Calculated properties

- ilmenite-type ZnSnO3 (space group R-3), Ca substituting for Zn, 1 in 8: DD-RSH-CAM calculated widest gap in the density of states around E_F 4.968 eV, calculated energy gap between occupied and unoccupied states 4.968 eV [experimental value: undoped ZnSnO3 (R-3): band gap = 3.7 eV (powder, optical absorption)]
- Sr-Ca-Al compound Sr2CaAl9 (space group R-3m), neutral V_Al (site 1 of 3), 48-atom simulation cell: HISS near-Fermi-level density of states (DOS, window half-width ≈ 0.4 eV) 0.318 states/eV per atom
- double perovskite strontium aluminum tantalate (space group Fm-3m), Rh_Ta, 1-in-4 replacement: r²SCAN (remark: doubtful: the run may have ended in a false, metastable or unconverged electronic or spin state) substitutional energy 9.69 eV
- Ti-Nb-Ga compound TiNb6Ga (space group Amm2), Mn_Ti, 1-in-4 replacement: r²SCAN+rVV10 near-Fermi-level density of states (DOS, window half-width ≈ 0.4 eV) 0.967 states/eV per atom
- Ta-Nb-Co compound TaNbCo (space group Fmmm), (110) face, 6.4 Å thick: HSE06 near-Fermi-level density of states (DOS, window half-width ≈ 0.2 eV) 0.729 states/eV per atom
- gold indium antimonide (AuInSb) (space group P3m1): PET-OMAD-S (machine-learned potential) E_f -0.05 eV per atom
- silver cadmium aluminum oxide (AgCd2AlO4) (space group I-42m): r²SCAN atomic volume 14.3 Å^3/atom
- barium calcium rhenium oxide (Ba2CaReO6) (space group I4/m), (100) face, 8.8 Å thick: optB88-vdW near-Fermi-level density of states (DOS, window half-width ≈ 0.2 eV) 0.504 states/eV per atom
- W-Ag-Cu-Al compound W2AgCuAl8 (space group P312): LDA near-Fermi-level density of states (DOS, window half-width ≈ 0.4 eV) 0.503 states/eV per atom
- Mg-Zr-Pt compound Mg2ZrPt9 (space group P4/mmm), neutral Mg_Pt (site 1 of 4), vs. pure elements, 24 atoms/cell: r²SCAN+SOC (remark: doubtful: it includes the strain energy of another functional's geometry) formation enthalpy 0.44 eV
- RuCd2C6N6 (space group P-31m): GW (G0W0 from HSE06) calculated widest gap in the density of states around E_F 4.731 eV, calculated energy gap between occupied and unoccupied states 4.731 eV
- Hf-Pt-Pb compound HfPtPb, (110)-oriented slab, approximately 11 Å thick, with Ge on the outermost Pb sites: HSE12 vacuum work function 3.99 eV